First-principles data

formula, space group, case, theory, remark, result, measured
In2Ga2As3N, Fmm2, -, revPBE, doubtful: it includes the strain energy of another functional's geometry, ΔHf -0.13 eV atom⁻¹, -
ordered In0.25Ga0.75Se, -, "Zn_{In} defect in a sheet, 1 in 4", HSE06 hybrid DFT, doubtful, EA 5.22 eV, -
ZnGe2SiTe2, R3m, "V_{Ge}× defect (next to 3 Ge and 1 Zn), 24-atom cell, from the pure elements", DFT-LDA, doubtful: it includes the strain energy of another functional's geometry, formation energy 1.81 eV, -
tetragonal CrB, I41/amd, -, SevenNet-0 (machine-learned potential), -, atomic volume 8.4 Å3/atom, CrB (Cmcm): volume 8.50 Å³/atom (diffraction)
Pb3SnO4, Pmm2, "freestanding sheet, 1 layer", DFT (PBE), doubtful: it includes the strain energy of another functional's geometry, ΔHf -1.13 eV atom⁻¹, -
AlSi5Ge6, P3m1, close pair, DFT (PBE), -, a-axis lattice constant 8.008 angstrom; c-axis lattice parameter 9.754 angstrom; minimum Al–Al separation 2.595 angstrom, -
CdSiNSb(11-20), P3m1, 3.9 Å film, r2SCAN meta-GGA, -, surface energy σ 0.39 J/m2, -
PbCdTe2, R-3m, -, DFT (PBEsol), -, G_VRH 18.90 GPa; VRH Young's modulus 50.40 GPa; C11 73.76 GPa; C12 38.88 GPa; C13 39.60 GPa; C33 69.69 GPa, -
ScTaC2, R-3m, -, PET-MAD-S 1.6 (machine-learned potential), -, ΔHf -0.84 eV atom⁻¹, -
Ag8OF3, P-3m1, -, r2SCAN meta-GGA, -, electronic density of states near the Fermi level (within about 0.4 eV) 0.130 states/eV per atom; formation energy referenced to the P-3m1 phases of Ag2F and Ag2O -13.73 meV per atom, -
TaSiAs, P4/nmm, "V_{Si}× defect, 24-atom cell", DFT (PBEsol), -, electronic density of states near the Fermi level (within about 0.4 eV) 0.324 states/eV per atom, -
ordered In0.5Ga0.5As0.25Sb0.75, P1, "V_{Sb}× defect (site 3 of 3), 32-atom cell, from the pure elements", PBE+rVV10L, doubtful: it includes the strain energy of another functional's geometry, formation energy 1.99 eV, -
ordered Ga0.5Al0.5P, R3m, "V_{Al}× defect, 28-atom cell, from the pure elements", r2SCAN+rVV10, -, formation energy 3.44 eV, -
chalcopyrite CuGaSe2(110), -, 6.0 Å film, DFT-LDA, -, VBM depth below vacuum 5.46 eV, -
1T-TiSSe, -, "freestanding sheet, 1 layer", r2SCAN meta-GGA, doubtful, E_vac − EF 5.50 eV, -
In3PAsSb, Imm2, "(100) surface, 4.4 Å film", LAK, -, computed smallest valence-to-conduction band gap at the same k-point 1.332 eV, -
ordered In0.5Ga0.5Se, -, "V_{Ga}× defect in a sheet, 48-atom cell, from the pure elements", DFT-LDA, doubtful: it includes the strain energy of another functional's geometry, formation energy 2.46 eV, -
PtNiSi2(010), Pmc2_1, 5.9 Å film, DFT (PBE), -, surface energy σ 1.93 J/m2, -
ordered Mg0.8Zn0.2O(010), Immm, 8.4 Å film, DFT (PBEsol), -, mean NN distance 2.096 angstrom; film thickness t from the outermost nuclear positions 6.462 angstrom; smallest interatomic separation 2.075 angstrom, -
N-phase NaNbO3(11-20), -, 5.5 Å film, PBE0@PBE, -, EA 1.43 eV, -
rutile-type SiO2(001), -, 9.4 Å film, DFT (PBEsol), -, mean NN distance 1.720 angstrom; film thickness t from the outermost nuclear positions 8.298 angstrom; smallest interatomic separation 1.665 angstrom, -
WSeTe, P-3m1, "freestanding sheet, 2 layers", rev-vdW-DF2, -, EA 4.30 eV, -
Ge2SSe3, P3m1, "Sb substituting for Se (site 1 of 3), 1 in 12", PET-OMat-S (machine-learned potential), doubtful: it includes the strain energy of another functional's geometry, substitution energy E_sub 0.00 eV, -
SnGeS2Te2, -, sheet, PBE+D3(BJ), -, electronic density of states near the Fermi level (within about 0.4 eV) 0.310 states/eV per atom, -
InGaAlP3, Imm2, "Ge substituting for P (next to 2 Al and 2 In), 1 in 15", DFT (PBEsol), -, substitution energy E_sub 1.88 eV, -
Hf2VTiSi4, Pm, -, DFT (PBEsol), -, a-axis lattice constant 5.052 angstrom; cell length b 3.683 angstrom; c-axis lattice parameter 6.577 angstrom, -
ZnSO4(100), I-4, 10.0 Å film, DFT (PBE), -, EA 4.00 eV, -
CaF2, Fm-3m, "O_{F} defect, 1 in 16", optB88-vdW, -, total spin magnetic moment of the cell 1 μ_B; largest atomic spin magnetic moment 0.866 μ_B, -
W6Ta, P-1, -, DFT (PBEsol), -, atomic volume 15.9 Å3/atom, -
BiSbTe3, P2_1/m, "freestanding sheet, 2 layers", r2SCAN+rVV10, -, VBM depth below vacuum 4.92 eV, -
M-type LuTaO4(010), -, 10.9 Å film, SevenNet-l3i5 (machine-learned potential), -, surface energy σ 1.29 J/m2, -
perovskite KMgF3, -, "Li_{i}× defect, 40-atom cell", PBEsol+D3(BJ), doubtful, total spin magnetic moment of the cell 0.000 μ_B; largest atomic spin magnetic moment 0.000 μ_B, -